Computed values

| formula | space group | functional | remark | result | observed |
|---|---|---|---|---|---|
| double perovskite strontium yttrium tantalate | - | r2SCAN | - | binding energy per atom relative to free atoms 6.74 eV/atom | - |
| marcasite-type ruthenium diantimonide | - | r2SCAN | - | compressional wave velocity v$_{p}$ 5.24 km s⁻¹; shear-wave speed 3.15 km s⁻¹; Θ$_{D}$ 370 K | Debye temperature 359 K (single crystal, calorimetric, specific heat) |
| NaClO3 | P213 | HSE06 | - | atomic volume 15 Å³ per atom | volume 14.12 Å³/atom (diffraction) |
| cuprostibite (dicopper antimonide) | - | vdW-DF3-opt2 | - | atomic volume 16 Å³ per atom | volume 16.28 Å³/atom (diffraction) |
| forsterite (magnesium orthosilicate) | - | PBE | - | a 10.326 angstrom; lattice constant b 6.049 angstrom; c-axis lattice parameter 4.801 angstrom | a = 10.201, b = 5.984, c = 4.755 Å (diffraction, on the paper's own axes) |
| pyrochlore yttrium dititanate | - | HSEsol | the highest of several | ν$_{LO}$(Γ) 762 cm-1 | - |
| MnSiO3 | P21/c | RPBE | - | Mn spin moment 3.86 Bohr magnetons | - |
| europium titanate (EuTiO$_{3}$) | Pm$\bar{3}$m | PBE0 | - | atomic volume 12 Å³ per atom | volume 11.91 Å³/atom (diffraction) |